Simulation summary

Na2ClBr (11-20) surface [R-3m, rhombohedral], 10.4 Å slab / MS2 / ionization potential: 6.26 eV
alpha-tin monoxide [P4/nmm, tetragonal], isolated sheet, 2-layer slab / LDA / ionization potential: 4.77 eV [lab value: SnO (P4/nmm): ionisation energy 4.65 eV (film, p-type, measured in air, photoelectron spectroscopy in air)]
wurtzite tin carbide (11-20) surface, 7.1 Å slab, dangling bonds saturated with H / PBE / ionization potential: 4.78 eV
α-lithium gallate (11-20) surface, 8.7 Å slab / PBE / ionization potential: 5.94 eV
B3As2Sb (11-20) surface [P3m1, trigonal], 3.5 Å slab / PBEsol / ionization potential: 5.21 eV
Cd3SSe2 (100) surface [Imm2, orthorhombic], 6.5 Å slab / r2SCAN / ionization potential: 5.95 eV
CsKF2 (110) surface [P4/mmm, tetragonal], 8.8 Å slab / PBE+D3 / ionization potential: 4.90 eV
polar orthorhombic zirconium dioxide (100) surface, 7.9 Å slab / PBEsol / ionization potential: 7.34 eV
SnGe2O6 (001) surface [C2/c, monoclinic], 5.3 Å slab / PBE+D3(BJ) / ionization potential: 6.97 eV
3C-silicon carbide (110) surface [F-43m, cubic], 7.7 Å slab, dangling bonds saturated with H / r²SCAN+D3(BJ) / ionization potential: 5.34 eV
TiO2(B) [C2/m], (100) surface, 11.5 Å film / PBEsol+U / ionization potential: 7.25 eV [lab value: TiO2 (anatase, I41/amd): ionisation energy 7.3 eV (valence band maximum relative to vacuum)]
BaSrHfZrO6 [I-4], (100) surface, 5.9 Å film / revTPSS / ionization potential: 4.95 eV
Ge2STe (010) surface [Cm, monoclinic], 6.0 Å slab / PBEsol / ionization potential: 5.02 eV
wurtzite copper(I) chloride (11-20) surface [P63mc, hexagonal], 5.7 Å slab / PBE / ionization potential: 5.54 eV
InAlPAs (010) surface [Cc, monoclinic], 12.2 Å slab / PBEsol / ionization potential: 5.31 eV
GaAl3Sb4 (11-20) surface [R3m, rhombohedral], 4.4 Å slab / HSE06 / ionization potential: 5.48 eV
w-boron nitride (10-10) surface [P63mc, hexagonal], 11.1 Å slab / HSE06@PBE / ionization potential: 7.28 eV
zinc metastannate, (001) thin film, ≈12 Å thick, O → S substitution at the outermost O sites / PBE / ionization potential: 6.18 eV
GaAlPSb (11-20) surface [P3m1, trigonal], 6.1 Å slab / PBEsol / ionization potential: 5.06 eV
Ga2NAs (11-20) surface [P3m1, trigonal], 3.6 Å slab / PBE+D3(BJ) / ionization potential: 5.27 eV
lead selenide, (001) thin film, ≈9 Å thick, Pb → Mg substitution at the outermost Pb sites / PBEsol / ionization potential: 5.07 eV
α-germanium selenide, isolated sheet, 3-layer slab / vdW-DF-cx / ionization potential: 4.61 eV [lab value: GeSe (orthorhombic (GeS-type, Pnma)): ionisation energy 5.47 eV (photoemission)]
Rb2SnO2 [P212121], (100) surface, 8.8 Å film / HSE06+D3(BJ) / ionization potential: 2.99 eV
Hf2SSe3 [P-3m1], sheet, 1 layer / HSE06@PBE / ionization potential: 6.15 eV
α-germanium monosulfide, isolated sheet, 3-layer slab / vdW-DF / ionization potential: 5.10 eV [lab value: GeS (orthorhombic layered, Pnma): ionisation energy 5.74 eV (XPS)]
silicon disulfide, (110) thin film, ≈14 Å thick, S → O substitution at the outermost S sites / HSE06 / ionization potential: 8.36 eV
SiMoN2H4 [Amm2, orthorhombic], isolated sheet, 1-layer slab / LDA / ionization potential: 6.42 eV
W4SeS7, neutral S vacancy (site 1 of 3) in a sheet, calculated in a cell of 36 atoms / PBEsol (remark: doubtful) / ionization potential: 5.78 eV
2H-tungsten ditelluride, isolated sheet, 2-layer slab / rVV10 / ionization potential: 4.79 eV
chalcopyrite MgSnP2 (110) surface, 4.2 Å slab / revTPSS / ionization potential: 5.75 eV
stishovite (silica), (001)-oriented surface, 5.4 Å slab / revPBE / ionization potential: 7.75 eV [lab value: SiO2 (amorphous): ionisation energy 9.4 eV]
PtPdSe2S2 (001) surface [P21/c, monoclinic], 8.4 Å slab / LDA / ionization potential: 5.00 eV